Calculated properties

formula; space group; case; experiment; method; remark; result
trigonal TaW₃S₆Te₂; P3m1; I_Te defect (9-fold site), substituted fraction x = 1/6; -; MACE-MPA-0 (machine-learned potential); doubtful: it includes the strain energy of another functional's geometry; ΔE_sub 0.41 eV
rhombohedral BAlAsBi (112̄0); R3m; 7.9 Å thick film; -; MS2; -; ionisation energy 4.84 eV
orthorhombic HfNbZr₂Ti₂N₆; Amm2; -; -; DFT-PBEsol; -; "mean density of states in a window of roughly ±0.4 eV centred on E_F 0.391 states/eV per atom; excess enthalpy over a mechanical mixture of I4mm HfZrTiN₃ and I4mm NbZrTiN₃ 2.195 meV per atom"
Ba2ZrSnO6; P4/mmm; neutral O vacancy (next to 2 Zr), 30-atom cell, from the pure elements; -; DFT-PBE; doubtful: it includes the strain energy of another functional's geometry; E_f 6.34 eV
rhombohedral NiPt (101̄0); R3̄m; 4.6 Å thick film; -; DFT (LDA); -; workfunction 5.66 eV
cubic SrPbNiWO₆; F4̄3m; -; -; DFT (r2SCAN); -; formation energy per atom -2.19 eV per atom
trigonal Cd₅HgS₂Se₄; P3m1; In_Cd defect (site 4 of 5), 5% In-doped; -; DFT-PBE; -; "lattice parameter a 4.345 Å; length of lattice vector c 21.26 Å; ⟨d⟩ from the doped site to its 4 NNs 2.643 Å; relative change in mean atomic volume 0.853 %"
CuAlNCl; P3m1; (11-20) surface, 4.9 Å film; -; SevenNet-l3i5+D3(BJ) (machine-learned potential); -; surface formation energy 1.17 J/m²
monoclinic Ag₂CO₃; -; -; formation enthalpy = -505.8 kJ/mol (powder, 298 K, standard thermochemical value); PBE+D3; doubtful: it includes the strain energy of another functional's geometry; formation energy per atom -0.75 eV per atom
orthorhombic Ta₂O₅ (010); Pmmn; 6.5 Å thick film; -; DFT (r2SCAN); -; ionisation energy 5.87 eV
trigonal HfTi₂N₃ (101̄0); P3̄m1; 10.6 Å thick film; -; SCAN; doubtful: it includes the strain energy of another functional's geometry; surface formation energy 2.70 J/m²
rhombohedral Fe₄CoNi₂; R3̄m; -; -; MEAM (force field); -; volume per atom 11.6 Å³ per atom
tetragonal Co₂ZrSi₂ (100); I4/mmm; 5.6 Å thick film; -; DFT-PBEsol; -; mean density of states in a window of roughly ±0.2 eV centred on E_F 1.071 states/eV per atom
2H-TaS₂; -; -; formation enthalpy = -354 kJ/mol (powder, Kubaschewski's thermochemical tables); PET-MAD-S 1.6 (machine-learned potential); doubtful: it includes the strain energy of another functional's geometry; formation energy per atom -1.21 eV per atom
orthorhombic BaZnF₄ (010); Cmc2₁; 21.8 Å thick film; -; DFT (r2SCAN); -; computed band gap 5.39 eV
BaCdPF; P4/nmm; (100) surface, 4.3 Å film; -; BLYP; -; computed band gap 1.16 eV